First-principles data

| compound | symmetry | system | theory | remark | result | observed |
|---|---|---|---|---|---|---|
| MgZn3S3Te | P3m1 | I substituting for Te, 1 in 4 | PBE | - | computed widest gap near the Fermi level 0.835 eV; computed gap between filled and empty levels 0.000 eV | - |
| wurtzite CdTe | No. 186 | Mn replacing Cd (MnCd), doped with 25% manganese and biaxially strained by +1.6% in the (0001) plane | LDA | - | computed widest gap near the Fermi level 0.204 eV; computed gap between filled and empty levels 0.204 eV | CdTe (P63mc): band gap 1.47 eV (film, UV-Vis absorption) |
| Ge2SeTe | No. 8 | -1% biaxial epitaxial strain on (010), i.e. {11-20} referred to the hexagonal parent cell | LDA | - | computed widest gap near the Fermi level 0.377 eV; computed gap between filled and empty levels 0.377 eV | - |
| MgCN2 | R-3m | neutral O interstitial, 32-atom cell | HSE06@PBE | - | computed widest gap near the Fermi level 4.443 eV; computed gap between filled and empty levels 4.443 eV | - |
| Pb2Si3C5 | No. 5 | neutral C monovacancy (VC) (site 3 of 3), 30-atom supercell | AM05 | - | computed widest gap near the Fermi level 0.669 eV; computed gap between filled and empty levels 0.086 eV | - |
| Na3Bi | Fm-3m | neutral Bi vacancy, 32-atom cell | PBE0 | doubtful: the k-mesh, or the interpolation on it, may be too coarse | computed widest gap near the Fermi level 0.999 eV; computed gap between filled and empty levels 0.999 eV | Na3Bi (6-layer polytype, P63/mmc): band gap 0.07 eV (film, 3 layers, 4.5 K, scanning tunnelling spectroscopy) |
| indium scandium selenide (InScSe3) | No. 194 | Cl replacing Se (ClSe) (3-fold site), with 16.7% chlorine | AM05 | - | computed widest gap near the Fermi level 0.572 eV; computed gap between filled and empty levels 0.000 eV | - |
| magnesium zinc tin oxide (Mg3ZnSn2O8) | No. 166 | Al replacing Sn (AlSn), 1/4 substitution | PBEsol | - | computed widest gap near the Fermi level 1.534 eV; computed gap between filled and empty levels 0.000 eV | - |
| Lu4S5O | No. 5 | - | PBE0 | - | computed widest gap near the Fermi level 4.098 eV; computed gap between filled and empty levels 4.098 eV | - |
| indium gallium yttrium nitride (InGa4YN6) | No. 156 | - | MS2 | - | computed widest gap near the Fermi level 0.800 eV; computed gap between filled and empty levels 0.800 eV | - |
| Cd2Sn2AsP3 | No. 5 | - | HSE06 | - | computed widest gap near the Fermi level 0.946 eV; computed gap between filled and empty levels 0.946 eV | - |
| β-Si3N4 | P63/m | neutral Si vacancy, 28-atom cell | r²SCANh | doubtful: the moment doesn't fit the electron count, so bands are partly filled on this k-mesh | computed widest gap near the Fermi level 4.165 eV; computed gap between filled and empty levels 0.000 eV; net spin moment of the cell 2.5 μB; largest spin moment on one atom 0.784 μB | undoped Si3N4 (amorphous): band gap 5.0 eV (stoichiometric) |
| GeSi5N8 | No. 6 | neutral Ge-on-Si antisite defect (GeSi) (site 4 of 5), 28-atom supercell | r2SCAN | - | computed widest gap near the Fermi level 4.523 eV; computed gap between filled and empty levels 4.523 eV | - |
| Mg2GeSiO6 | No. 146 | - | PBEsol | - | computed widest gap near the Fermi level 4.362 eV; computed gap between filled and empty levels 4.362 eV | - |
| Zn3SSeTe | No. 156 | neutral Zn-on-Te antisite defect (ZnTe), 24-atom supercell | PBE+D3 | - | computed widest gap near the Fermi level 0.662 eV; computed gap between filled and empty levels 0.054 eV | - |
| rhombohedral KNbO3 | - | Sr replacing K (SrK), 1/7 substitution | PBE | - | computed widest gap near the Fermi level 1.754 eV; computed gap between filled and empty levels 0.000 eV | - |
| ZrSnS4 | Pc | neutral S-on-Sn antisite, 24-atom cell | GLLB-SC | - | computed widest gap near the Fermi level 1.446 eV; computed gap between filled and empty levels 1.446 eV | - |
| bismuth gallium aluminum oxide (Bi2GaAlO6) | No. 146 | Sn replacing Bi (SnBi) (site 1 of 2), 1/8 substitution | r2SCAN | - | computed widest gap near the Fermi level 1.409 eV; computed gap between filled and empty levels 0.856 eV | - |
| scandium aluminum nitride (Sc3AlN4) | No. 12 | neutral N monovacancy (VN) (next to 2 Al and 4 Sc), 48-atom supercell | r2SCAN | - | computed widest gap near the Fermi level 0.589 eV; computed gap between filled and empty levels 0.000 eV | - |
| magnesium zinc oxide (MgZn7O8) | No. 6 | neutral O monovacancy (VO) (site 3 of 8), 32-atom supercell | HSE06 | - | computed widest gap near the Fermi level 2.227 eV; computed gap between filled and empty levels 2.227 eV | - |
| NbS2Cl2 | No. 12 | - | HSE06 | - | computed widest gap near the Fermi level 2.449 eV; computed gap between filled and empty levels 2.449 eV | band gap 1.89 eV (single crystal, 298 K, indirect, optical absorption) |
| hafnium zirconium oxide (HfZrO4) | No. 115 | - | PBEsol | - | computed widest gap near the Fermi level 4.177 eV; computed gap between filled and empty levels 4.177 eV | - |
| half-Heusler ScPtSb | No. 216 | Au replacing Pt (AuPt), 1/8 substitution | PBEsol | - | computed widest gap near the Fermi level 0.568 eV; computed gap between filled and empty levels 0.000 eV | - |
| GeSiC2 | No. 156 | - | PBE+D3 | - | computed widest gap near the Fermi level 1.276 eV; computed gap between filled and empty levels 1.276 eV | - |